First-principles data

GGA-PBEsol gives rhombohedral Co1 Ru1 Si2 Ti2 (space group R3m, rhombohedral) an energy of formation of -0.39 eV per atom.

In the lab, MgTiO3 (geikielite, R-3) shows a band gap of 3.7 eV. r²SCAN predicts that orthorhombic perovskite MgTiO₃ (space group Pnma, orthorhombic) has a computed smallest direct gap of 2.868 eV.

LDA predicts that MoPt2Se5Te (space group Cm) (remark: doubtful: the gap is so narrow that the bands may be crossed or inverted) has a computed smallest direct gap of 0.040 eV.

PET-MAD-S 1.6 (machine-learned potential) predicts that trigonal As2 La1 Mg2 (space group P-3m1, trigonal) (+4.5% equibiaxial strain in (0001), other strain components zero) has an energy relative to the unstrained cell of 39.23 meV/atom and a mean in-plane stress, positive in tension of 5.256 GPa.

GGA-PBEsol gives tetragonal Ag1 Co4 Ru5 (space group P4/mmm, tetragonal) (+1% [100] uniaxial strain) (remark: doubtful) a net moment of 0.40 μB per atom.

LDA gives orthorhombic Nb3 P4 Ti1 (space group Pmm2, orthorhombic) a density of states within about 0.2 eV of the Fermi level of 0.515 states/eV per atom.

mBJ predicts that orthorhombic C1 S2 (space group Cmce, orthorhombic) (at 2 gigapascals) has an onset of strong absorption (10 per μm) of 3.530 eV, a reflectance at 589 nm of 16.63 %, a refractive index at 589 nm of 2.377, an extinction coefficient at 589 nm of 0.000, a refractive index at 193 nm of 0.981 and an extinction coefficient at 193 nm of 0.070.

r²SCAN gives B11 TiAu (+0.8% [001] uniaxial strain) a density of states within about 0.2 eV of the Fermi level of 0.489 states/eV per atom, a mean Fermi velocity of 4.261 10⁵ m/s, an energy relative to the unstrained cell of 0.268 meV/atom and a uniaxial stress, positive in tension of 0.793 GPa.

r²SCAN predicts that trigonal In1 Sc1 Te2 (space group P-3m1, trigonal) has a bulk modulus of 34 GPa.

HSE06+D3(BJ) predicts that C4H10S (space group P1) has a computed band gap of 5.24 eV.

r2SCAN+D3(BJ)-ATM predicts that C10H6As4Se4 (space group Fmmm) has a hole mass (harmonic mean over directions) of 0.664 m_e.

GGA-PBEsol gives rhombohedral O8 Sr3 V2 (space group R-3m, rhombohedral) a mean electron mass of 2.00 electron masses.

GGA-PBEsol gives monoclinic C3 Ge3 Si4 (space group Cm, monoclinic) a volume of 14.1 Å³ per atom.

GGA-PBEsol gives tetragonal O5 Se1 Sn2 (space group P-42₁c, tetragonal) (at the lattice parameters of Sn₂SO₅) (remark: without LO-TO splitting) a top optical phonon of 854 cm⁻¹.

In the lab, unstrained O5 Ta2 (Pmmm) shows a volume of 12.73 Å³/atom (diffraction). GGA-PBEsol gives monoclinic O5 Ta2 (space group C2/m, monoclinic) (+2.4% [100] uniaxial strain) a volume of 18.3 Å³ per atom.

HSE06 gives Pb5ZnSeTe5 (space group P3m1) a computed smallest direct gap of 1.193 eV and a hole mass (harmonic mean over directions) of 1.072 m_e.

PET-OMat-S (machine-learned potential) predicts that hexagonal Co2 Mo1 Rh3 (space group P-6m2, hexagonal) has a lowest optical phonon at the zone centre (negative if imaginary) of 70.94 cm⁻¹.

In the lab, unstrained Ba1 Nb2 O6 (C2221) shows a band gap of 3.84 eV (powder, diffuse reflectance). GGA-PBEsol predicts that orthorhombic Ba1 Nb2 O6 (space group Pmma, orthorhombic) ((010)-plane biaxial strain: -0.8%) has a computed band gap of 1.92 eV.

SevenNet-l3i5 (machine-learned potential) predicts that rhombohedral Ca2 Cu3 Ga1 (space group R-3m, rhombohedral) has a shear modulus (Hill average) of 25.01 GPa, a Young's modulus (Hill average) of 66.18 GPa, an elastic constant C11 of 98.02 GPa, an elastic constant C12 of 43.23 GPa, an elastic constant C13 of 44.64 GPa and an elastic constant C33 of 99.82 GPa.

GGA-PBEsol predicts that TaVO5 (space group Pmc21) (+4.5% biaxial strain in the (001) plane) has a lattice constant a of 3.548 Å, a lattice constant b of 12.19 Å, a lattice constant c of 5.278 Å, a density of 4.537 g/cm³, a mean distance to the nearest neighbour of 1.779 Å and a shortest distance from Ta to its first shell of neighbours of 1.825 Å.

PET-MAD-S 1.6 (machine-learned potential) gives rhombohedral Hg1 Pb3 S2 Se2 (space group R3m, rhombohedral) (remark: without LO-TO splitting) a top optical phonon of 226 cm⁻¹.

r²SCAN gives cubic Co1 Ge1 Hf1 Li1 (space group F-43m, cubic) (at the lattice parameters of LiHfIrGe) a bulk modulus of 85 GPa.

r2SCAN+rVV10 predicts that cubic Ag1 V3 (space group Pm-3m, cubic) (at 5 gigapascals) has a density of states within about 0.2 eV of the Fermi level of 1.583 states/eV per atom and a mean Fermi velocity of 2.497 10⁵ m/s.

r²SCAN gives hexagonal Ba1 Co2 Ge1 (space group P6₃/mmc, hexagonal) (at 3 gigapascals) (remark: doubtful) a net moment of 0.82 μB per atom.

GGA-PBEsol gives orthorhombic Al1 V2 (space group Fmmm, orthorhombic) a density of 5.237 g/cm³, a mean distance to the nearest neighbour of 2.550 Å, a lattice constant a of 3.122 Å, a lattice constant b of 4.172 Å, a lattice constant c of 12.55 Å and a shortest distance from V to another atom of 2.523 Å.

r²SCAN gives tetragonal Pd3 V2 Zn1 (space group P4/mmm, tetragonal) a density of 9.652 g/cm³, a mean distance to the nearest neighbour of 2.686 Å, a lattice constant a of 2.722 Å, a lattice constant c of 11.30 Å and a mean distance from the Pd site to its 12 nearest neighbours of 2.702 Å.

r²SCAN gives rhombohedral Cs1 F6 Re1 (space group R-3m, rhombohedral) an energy of formation of -2.58 eV per atom.

HSE06 gives trigonal C1 In1 Nb1 Ta1 (space group P-3m1, trigonal) a computed band gap of 0.00 eV.

GGA-PBEsol predicts that monoclinic Hg1 S1 Se3 Zn3 (space group Pm, monoclinic) (remark: without LO-TO splitting) has a top optical phonon of 279 cm⁻¹.

sX-LDA predicts that trigonal La1 Si2 Sr1 Zn2 (space group P-3m1, trigonal) ((0001)-plane biaxial strain: +1.5%) has a computed band gap of 0.00 eV.

OFR2 predicts that Sc2RuAu (space group Fm-3m) (on the lattice of Sc2RuPd) has a density of states within about 0.2 eV of the Fermi level of 0.537 states/eV per atom and a mean Fermi velocity of 6.020 10⁵ m/s.

HSEsol predicts that trigonal C1 Sc2 (space group P-3m1, trigonal) ((0001)-plane biaxial strain: -0.75%) has a density of states within about 0.2 eV of the Fermi level of 0.530 states/eV per atom, a mean Fermi velocity of 2.718 10⁵ m/s, an energy relative to the unstrained cell of 1.649 meV/atom and a mean in-plane stress, positive in tension of -2.090 GPa.